We ran DFT (r2SCAN) on Na2Te [Fm-3m] and found that its volume is 32.2 Å³/atom. In experiments on it, the volume is 32.42 Å³/atom (diffraction). When cadmium telluride is calculated with PBE+D3(BJ), the volume is 34.7 Å³/atom. In the lab, CdTe (F-43m) shows a volume of 34.01 Å³/atom (diffraction).